Calculated properties

Compound & Space group & Case & Method & Result & observed \\
\hline
Ru4Si3Te & R3 & no spin & DFT-r2SCAN & bulk modulus B$_0$ 131 GPa & - \\
Rh$_5$Be$_4$Ge & No. 166 & - & DFT-r2SCAN & total magnetic moment per atom 0.00 μB/atom & - \\
KCuPo & P63/mmc & - & DFT-PBE & mass density 5.34 g/cm^3; E$_{coh}$ 2.69 eV/atom; density of states at the Fermi level 0.01 per eV per atom & - \\
Sc6Co2In & Immm & - & DFT-r2SCAN & mass density 4.56 g/cm^3; formation energy with respect to competing phases 18 meV per atom; E$_{coh}$ 4.28 eV/atom; density of states at the Fermi level 0.75 per eV per atom & - \\
LiSc2SbTe2 & P-3m1 & - & DFT-r2SCAN & DOS(E$_F$)/(mean DOS on the emptier side) 0.31; average density of states on the emptier side 0.18 per eV per atom & - \\
zinc-blende InAs & No. 216 & - & r2SCAN+rVV10 & cell volume per atom 28.1 Å3/atom & volume = 27.79 Å³/atom (diffraction) \\
Ta$_6$GaSn & No. 200 & - & DFT-PBE & bulk modulus B$_0$ 179 GPa & - \\
ErPt2Al & R-3m & - & DFT-PBE & mass density 13.53 g/cm^3; density of states at the Fermi level 0.31 per eV per atom & - \\